DFT results

| crystal | symmetry | system | theory | remark | result | measured |
|---|---|---|---|---|---|---|
| CoInNi | P3m1 | - | DFT (LDA) | - | ΔH$_{f}$ 0.1 eV per atom | - |
| FeLa$_{2}$O$_{6}$Si | P$\bar{1}$ | - | SevenNet-l3i5 (machine-learned potential) | not the ground state | lowest optical-branch frequency at the BZ center (negative for an imaginary mode) 52.26 cm^-1 | - |
| Fe$_{3}$O$_{4}$ | I4$_{1}$md | - | DFT (PBEsol) | - | ΔH$_{f}$ -1.2 eV per atom | Fe3O4 (magnetite, α, Fd-3m): formation enthalpy -1118.4 kJ/mol, or -1.6559 eV/atom (298 K) |
| HfO$_{6}$Pb$_{4}$ | R$\bar{3}$c | - | SevenNet-0 (machine-learned potential) | without LO-TO splitting | highest phonon wavenumber at q = 0 (without LO–TO splitting) 569 cm^-1 | - |
| ordered Hf$_{0.5}$Ti$_{0.5}$O$_{2}$ | C2 | - | DFT (PBEsol) | - | smallest first-neighbour distance of titanium 1.886 Å; distance from Ti to its farthest first-shell neighbor 2.068 Å | - |
| AlFe$_{2}$Si | Fm$\bar{3}$m | - | DFT (PBEsol) | - | atomic volume 11 Å³ per atom | - |
| OZn | P4/mmm | - | hybrid DFT (HSE06) | doubtful: the step to a band edge, which was taken from another method's bands, may not hold here | calculated minimum direct band gap 3.629 eV | OZn (P63mc): band gap 3.37 eV (powder, 10 K, photoluminescence) |
| Ge5Si9 | Cm | - | GFN1-xTB (tight binding) | - | atomic volume 23 Å³ per atom | - |
| HfO$_{8}$V$_{3}$ | Pmmm | +1.5% biaxial strain in the (001) plane | DFT (PBEsol) | - | net magnetization 0.2 μB/atom | - |
| rock salt BaSe | Fm$\bar{3}$m | - | WC | - | modulus of rigidity (Hill average) 23.12 GPa; aggregate Young's modulus Y (VRH) 58.22 GPa; single-crystal elastic constant C11 94.66 GPa; single-crystal elastic constant C12 13.05 GPa; single-crystal elastic constant C44 15.50 GPa | - |
| Co$_{5}$LaP$_{3}$ | Cmcm | - | DFT (PBE) | - | maximum local spin moment 0.000 μB | - |
| Ge$_{2}$LaMnPt | P4/nmm | - | DFT (PBE) | - | cell parameter a 4.468 Å; unit-cell edge length c 9.740 Å | - |